Calculated properties

HfOsIrSn (space group F-43m); DFT (PBE); largest site-resolved magnetic moment 0.36 Bohr magnetons; μ_0M_s 0.13 T; unsigned degree of spin polarisation at E_F 5 %; lowest energy among non-FM spin configurations, referenced to FM 8.3 meV per magnetic atom
NbMoS2Br2 (space group Imm2); r2SCAN+rVV10; largest site-resolved magnetic moment 0.35 Bohr magnetons; μ_0M_s 0.00 T; lowest energy among non-FM spin configurations, referenced to FM -3 meV per magnetic atom
Sr3LaCo3O9 (space group P-6m2); r2SCAN+U; largest site-resolved magnetic moment 2.91 Bohr magnetons; μ_0M_s 0.00 T; lowest energy among non-FM spin configurations, referenced to FM -9 meV per magnetic atom
CoTl8O (space group P4/nmm); DFT (r2SCAN); largest site-resolved magnetic moment 2.37 Bohr magnetons; μ_0M_s 0.00 T; unsigned degree of spin polarisation at E_F 0.0 %; lowest energy among non-FM spin configurations, referenced to FM -102 meV per magnetic atom
TlMnO(PO4) (space group Pnma); r2SCAN+U; largest site-resolved magnetic moment 4.10 Bohr magnetons; μ_0M_s 0.00 T; lowest energy among non-FM spin configurations, referenced to FM -3 meV per magnetic atom
MnFeI2F2 (space group I4122); r2SCAN+U; largest site-resolved magnetic moment 4.15 Bohr magnetons; μ_0M_s 0.00 T; lowest energy among non-FM spin configurations, referenced to FM -22 meV per magnetic atom
UCoSi2 (space group Cmcm); DFT (r2SCAN); largest site-resolved magnetic moment 2.08 Bohr magnetons; μ_0M_s 0.00 T; unsigned degree of spin polarisation at E_F 0.0 %; lowest energy among non-FM spin configurations, referenced to FM -76 meV per magnetic atom
Sr3Mn5As4Se2 (space group Cm); r2SCAN+rVV10; largest site-resolved magnetic moment 4.18 Bohr magnetons; μ_0M_s 0.17 T; lowest energy among non-FM spin configurations, referenced to FM -268.3 meV per magnetic atom
CaMnTeO6 (space group P312); r2SCAN+U; largest site-resolved magnetic moment 2.61 Bohr magnetons; μ_0M_s 0.00 T; lowest energy among non-FM spin configurations, referenced to FM -1 meV per magnetic atom
MnRh2S4 (space group Fd-3m); DFT (r2SCAN); largest site-resolved magnetic moment 4.04 Bohr magnetons; μ_0M_s 0.00 T; lowest energy among non-FM spin configurations, referenced to FM -66 meV per magnetic atom
CsNaCoI4 (space group Pnma); r2SCAN+rVV10; largest site-resolved magnetic moment 2.45 Bohr magnetons; μ_0M_s 0.00 T; lowest energy among non-FM spin configurations, referenced to FM -1 meV per magnetic atom
Hf9Re4Fe (space group P6_3/mmc); DFT (r2SCAN) (remark: the magnetic order is undecided); largest site-resolved magnetic moment 0.31 Bohr magnetons; μ_0M_s 0.00 T; unsigned degree of spin polarisation at E_F 0.0 %; lowest energy among non-FM spin configurations, referenced to FM 0.0 meV per magnetic atom
Ce2Ir3Si5 (space group Ibam); DFT (r2SCAN); largest site-resolved magnetic moment 0.65 Bohr magnetons; μ_0M_s 0.00 T; unsigned degree of spin polarisation at E_F 0.0 %; lowest energy among non-FM spin configurations, referenced to FM -14 meV per magnetic atom
CrCoB (space group Fmmm); DFT (PBE); largest site-resolved magnetic moment 0.80 Bohr magnetons; μ_0M_s 0.41 T; unsigned degree of spin polarisation at E_F 1 %; lowest energy among non-FM spin configurations, referenced to FM 18 meV per magnetic atom
ordered Cs0.5Rb0.5NiI3 (space group P6_3/mmc); r2SCAN+rVV10; largest site-resolved magnetic moment 1.35 Bohr magnetons; μ_0M_s 0.00 T; lowest energy among non-FM spin configurations, referenced to FM -144 meV per magnetic atom
CsFeO2 (space group Pnma); r2SCAN+U; largest site-resolved magnetic moment 3.66 Bohr magnetons; μ_0M_s 0.00 T; lowest energy among non-FM spin configurations, referenced to FM -357 meV per magnetic atom; vs experiment: CsFeO2 (Pbca): ordered moment 3.9 μB (for Fe, neutron powder diffraction)
Co6Ni (space group R-3); DFT (r2SCAN); largest site-resolved magnetic moment 1.95 Bohr magnetons; μ_0M_s 1.81 T; unsigned degree of spin polarisation at E_F 71 %; lowest energy among non-FM spin configurations, referenced to FM 213 meV per magnetic atom
Rb2NiFeO4 (space group C2); r2SCAN+U; largest site-resolved magnetic moment 3.63 Bohr magnetons; μ_0M_s 0.00 T; lowest energy among non-FM spin configurations, referenced to FM -310 meV per magnetic atom
Mn2Se2S (space group R-3m); DFT (r2SCAN); largest site-resolved magnetic moment 3.91 Bohr magnetons; μ_0M_s 0.91 T; unsigned degree of spin polarisation at E_F 100 %; lowest energy among non-FM spin configurations, referenced to FM 10 meV per magnetic atom
Ni2FeSbO6 (space group R3); hybrid DFT (HSE06); largest site-resolved magnetic moment 3.99 Bohr magnetons; μ_0M_s 0.56 T; lowest energy among non-FM spin configurations, referenced to FM -37 meV per magnetic atom
CoFeCl5 (space group C2/m); r2SCAN+U; largest site-resolved magnetic moment 4.05 Bohr magnetons; μ_0M_s 0.00 T; lowest energy among non-FM spin configurations, referenced to FM -1 meV per magnetic atom
Cr3TeBr4Cl3 (space group P3m1); r2SCAN+rVV10; largest site-resolved magnetic moment 2.85 Bohr magnetons; μ_0M_s 0.00 T; lowest energy among non-FM spin configurations, referenced to FM -1.8 meV per magnetic atom
K4ScCr2F12 (space group Cm); r2SCAN+U; largest site-resolved magnetic moment 3.11 Bohr magnetons; μ_0M_s 0.00 T; lowest energy among non-FM spin configurations, referenced to FM -8 meV per magnetic atom
CuMnSI (space group I2_12_12_1); hybrid DFT (HSE06); largest site-resolved magnetic moment 4.28 Bohr magnetons; μ_0M_s 0.00 T; lowest energy among non-FM spin configurations, referenced to FM -52 meV per magnetic atom
Ba2FeO4 (space group Cmce); r2SCAN+U; largest site-resolved magnetic moment 3.37 Bohr magnetons; μ_0M_s 0.44 T; lowest energy among non-FM spin configurations, referenced to FM 1.3 meV per magnetic atom
MnCr2Se4 (space group Fd-3m); hybrid DFT (HSE06); largest site-resolved magnetic moment 4.37 Bohr magnetons; μ_0M_s 0.84 T; lowest energy among non-FM spin configurations, referenced to FM 38 meV per magnetic atom
Nb2Fe3Si (space group P6_3/mmc); DFT (r2SCAN); largest site-resolved magnetic moment 2.28 Bohr magnetons; μ_0M_s 0.00 T; unsigned degree of spin polarisation at E_F 0.0 %; lowest energy among non-FM spin configurations, referenced to FM -23 meV per magnetic atom
MnCr2VSe6 (space group R-3); DFT (r2SCAN); largest site-resolved magnetic moment 4.16 Bohr magnetons; μ_0M_s 0.67 T; unsigned degree of spin polarisation at E_F 100 %; lowest energy among non-FM spin configurations, referenced to FM 16 meV per magnetic atom
CaFe3Ti4O12 (space group Im-3); r2SCAN+U (remark: the magnetic order is undecided); largest site-resolved magnetic moment 3.42 Bohr magnetons; μ_0M_s 0.67 T; lowest energy among non-FM spin configurations, referenced to FM 0.0 meV per magnetic atom; vs experiment: ordered moment 3.78 μB (for Fe, 1.5 K, neutron powder diffraction)
Ni3UO6 (space group C2/m); r2SCAN+rVV10; largest site-resolved magnetic moment 1.57 Bohr magnetons; μ_0M_s 0.00 T; lowest energy among non-FM spin configurations, referenced to FM -7 meV per magnetic atom
BaCrO3 (space group R-3m); DFT (r2SCAN); largest site-resolved magnetic moment 1.73 Bohr magnetons; μ_0M_s 0.00 T; unsigned degree of spin polarisation at E_F 0.0 %; lowest energy among non-FM spin configurations, referenced to FM -4 meV per magnetic atom
Fe6RhP (space group I4/mmm); DFT (r2SCAN); largest site-resolved magnetic moment 2.94 Bohr magnetons; μ_0M_s 2.11 T; unsigned degree of spin polarisation at E_F 41 %; lowest energy among non-FM spin configurations, referenced to FM 156 meV per magnetic atom